First-principles data

Within r²SCAN, ordered PbSe₀.₆₂₅S₀.₁₂₅Te₀.₂₅ (F222, No. 22) is found to have a volume of 30.5 Å³ per atom.
BCsF₂H₂ (P4̄m2, No. 115) (Pmm2 order with 67% unlike pairs) was studied in SevenNet-l3i5 (machine-learned potential), where its volume equals 19.5 Å³ per atom.
Within GGA-PBEsol, Pb₄SSe₄Sr (Immm, No. 71) (-3% biaxial strain in the (100) plane) is found to have a volume of 27.2 Å³ per atom.
AsC₄Hf₅ (Immm, No. 71) was studied in MACE-MPA-0 (machine-learned potential), where its volume equals 13.9 Å³ per atom.
BiCoO₆Sr₂ (I4/m, No. 87) was studied in GGA-PBEsol, where its volume equals 12.7 Å³ per atom.
Within GGA-PBEsol, Cd₄MnS₄Se (I4̄, No. 82) (no spin) is found to have a volume of 23.5 Å³ per atom.
Within PET-OMat-S (machine-learned potential), Pb₅SiSn₂ (Pmm2, No. 25) is found to have a volume of 38.4 Å³ per atom.
Within GFN1-xTB (tight binding), Al₄BiP₃ (I4̄2m, No. 121) is found to have a volume of 24.7 Å³ per atom.
Within MACE-MPA-0 (machine-learned potential), Al₅N₄P (I4̄m2, No. 119) is found to have a volume of 12.3 Å³ per atom.
RhTa₅ (Cmmm, No. 65) (+3% uniaxial strain along [100]) was studied in r²SCAN, where its volume equals 17.3 Å³ per atom.
Within r²SCAN, ordered Cd₀.₈Hg₀.₂Se₀.₂Te₀.₈ (I4mm, No. 107) is found to have a volume of 27.3 Å³ per atom.
AlGa₄Ir (I4/mcm, No. 140) (-3.6% biaxial strain in the (001) plane) was studied in GGA-PBEsol, where its volume equals 15.7 Å³ per atom.
Within PET-OMat-S (machine-learned potential), BiTi₂ (I4/mmm, No. 139) is found to have a volume of 20.7 Å³ per atom.
Within LDA, C₃₄H₄₂N₆NiS₄ (P1̄, No. 2) (at 0.5 GPa) (remark: doubtful: the cell isn't fully relaxed) is found to have a volume of 8.9 Å³ per atom. Measurements on C34H42N6NiS4 (P-1) at ambient pressure find a volume of 10.96 Å³/atom (296 K, diffraction).
BMg₂N₃Zn (P6₃/mmc, No. 194) was studied in r²SCAN, where its volume equals 12.1 Å³ per atom.
C₁₂H₁₂Cl₁₂ (P1̄, No. 2) was studied in rVV10, where its volume equals 13.7 Å³ per atom.
Within LDA, Se2F (C2/m) is found to have a volume of 17.8 Å³ per atom.
Within r²SCAN, As₄Bi₅Te (Immm, No. 71) (at 2 GPa) is found to have a volume of 27.5 Å³ per atom.
Within r2SCAN+rVV10, Ag4Au5Pd (P2/m) is found to have a volume of 16.8 Å³ per atom.
scheelite-type O₄VY was studied in HSE, where its volume equals 11.8 Å³ per atom. In the lab, O4VY (I41/amd) shows a volume of 13.28 Å³/atom (diffraction).
rhombohedral perovskite KNbO₃ was studied in WC, where its volume equals 12.8 Å³ per atom. In the lab, KNbO3 (P4mm) shows a volume of 12.98 Å³/atom (diffraction).
CaFeOTe (P2₁/m, No. 11) (+1% biaxial strain in the (001) plane) was studied in PET-OMat-S (machine-learned potential), where its volume equals 21.7 Å³ per atom.
F₃Pu (P6₃/m, No. 176) was studied in GGA-PBEsol, where its volume equals 15.0 Å³ per atom.
Ruddlesden-Popper Sr2TiO4 (I4/mmm) was studied in GGA-PBEsol, where its volume equals 13.4 Å³ per atom. Measurements on it find a volume of 13.58 Å³/atom (diffraction).
Within HSE, BaRh₂S₆ (P3̄1m, No. 162) is found to have a volume of 20.7 Å³ per atom.
Within GGA-PBEsol, Fe₄IrTi (F4̄3m, No. 216) (+2.4% uniaxial strain along [001]) is found to have a volume of 12.0 Å³ per atom.
Ge₂Si₇Sn₅ (R3m, No. 160) (-1.6% biaxial strain in the (10-10) plane) was studied in GGA-PBEsol, where its volume equals 24.8 Å³ per atom.
Within r²SCAN, MgN₅Zr₄ (Immm, No. 71) (-1.5% biaxial strain in the (001) plane) is found to have a volume of 11.5 Å³ per atom.
antifluorite GeMg₂ was studied in SCAN, where its volume equals 21.5 Å³ per atom.
Ge₄SeSn₃Te₆ (C2/m, No. 12) was studied in PET-OMat-S (machine-learned potential), where its volume equals 29.1 Å³ per atom.
HfS₇SeSn₃ (R3m, No. 160) (-2.4% biaxial strain in the (0001) plane) was studied in HSE, where its volume equals 23.0 Å³ per atom.
As₃B₂Ga₂Sb (P3m1, No. 156) (+1% biaxial strain in the (10-10) plane) was studied in r²SCAN, where its volume equals 19.6 Å³ per atom.